First-principles data

LiH3NCl in P21 | rev-vdW-DF2 (remark: without LO-TO splitting) | highest optical phonon frequency at Γ 3427 cm^-1
yttrium aluminum arsenide (Y4AlAs5) in I4/m | PET-OMAD-S (machine-learned potential) (remark: without LO-TO splitting) | highest optical phonon frequency at Γ 212 cm^-1
manganese cobalt germanide (MnCoGe) in I4mm | r2SCAN (remark: doubtful: it relaxed to a cell whose proportions differ from the given one's by over 8%; without LO-TO splitting) | highest optical phonon frequency at Γ 262 cm^-1
lithium zirconium rhodium germanide (LiZrRhGe) in F-43m | LDA (remark: without LO-TO splitting) | highest optical phonon frequency at Γ 407 cm^-1
Mg-Sc-Pd-Ni compound MgScPdNi in F-43m | r2SCAN (remark: without LO-TO splitting) | highest optical phonon frequency at Γ 288 cm^-1
V2ZrTaW4Si4 in Amm2 | PET-MAD-S 1.6 (machine-learned potential) (remark: without LO-TO splitting) | highest optical phonon frequency at Γ 463 cm^-1
Zr-V-Cu-Pb compound ZrVCu2Pb4 in P4mm | PBEsol (remark: without LO-TO splitting) | highest optical phonon frequency at Γ 166 cm^-1
Ru-Co-Pd-Ni compound RuCo2PdNi4 in P-4m2 | SevenNet-l3i5 (machine-learned potential) (remark: without LO-TO splitting) | highest optical phonon frequency at Γ 276 cm^-1
sulphur in I4/mmm, 3 GPa | rVV10 (remark: without LO-TO splitting) | highest optical phonon frequency at Γ 708 cm^-1; vs experiment: S (Fddd) at ambient pressure: highest zone-centre phonon 476.8 cm⁻¹ (vibrational spectroscopy below 20 K)
zinc mercury telluride (Zn5HgTe6) in P1 | Stillinger-Weber (force field) (remark: doubtful: it relaxed to a cell whose proportions differ from the given one's by over 8%; without LO-TO splitting) | highest optical phonon frequency at Γ 243 cm^-1
Na2HfF6 in Immm | PBEsol (remark: without LO-TO splitting) | highest optical phonon frequency at Γ 522 cm^-1
carbon dioxide in Pbcn, 4.5 GPa | LDA (remark: without LO-TO splitting) | highest optical phonon frequency at Γ 2493 cm^-1; vs experiment: CO2 (alpha-CO2 (cubic), Pa-3): highest zone-centre phonon 2344 cm⁻¹ (film, 65 K, infrared transmission spectroscopy)
Al3InS4F4 in P3m1 | rVV10 (remark: without LO-TO splitting) | highest optical phonon frequency at Γ 769 cm^-1
Li3N in P6/mmm, +2% biaxial strain in the (0001) plane | r2SCAN (remark: without LO-TO splitting) | highest optical phonon frequency at Γ 690 cm^-1
La-Fe-Ga compound LaFeGa5 in P4/mmm | PET-OMat-S (machine-learned potential) (remark: not the ground state; without LO-TO splitting) | highest optical phonon frequency at Γ 234 cm^-1
Hf-Ru-Sn compound HfRu6Sn in P4/mmm | PET-OMat-S (machine-learned potential) (remark: without LO-TO splitting) | highest optical phonon frequency at Γ 206 cm^-1
Ag-Zn compound AgZn5 in P-62m | HSE06 (remark: without LO-TO splitting) | highest optical phonon frequency at Γ 209 cm^-1
La-Li-Bi compound La3Li3Bi4 in I-43d | MACE-MPA-0 (machine-learned potential) (remark: without LO-TO splitting) | highest optical phonon frequency at Γ 380 cm^-1
InAsS3Se in P1 | PBEsol (remark: without LO-TO splitting) | highest optical phonon frequency at Γ 392 cm^-1
C4H12F4O2Se2Sn2 in P-1, at 4 GPa | r2SCAN+D3(BJ) (remark: without LO-TO splitting) | highest optical phonon frequency at Γ 3223 cm^-1
Zr2VSb in P4/mmm | PET-OMat-S (machine-learned potential) (remark: without LO-TO splitting) | highest optical phonon frequency at Γ 209 cm^-1
TlPbBr3 in R-3c | PET-OMAD-S (machine-learned potential) (remark: without LO-TO splitting) | highest optical phonon frequency at Γ 152 cm^-1
Ba-Sr-Pt compound BaSrPt in P4/nmm | SOGGA (remark: without LO-TO splitting) | highest optical phonon frequency at Γ 156 cm^-1
C7H7ClO4 in P-1, 2 GPa | PET-MAD-S 1.6+D3(BJ) (machine-learned potential) (remark: without LO-TO splitting) | highest optical phonon frequency at Γ 3577 cm^-1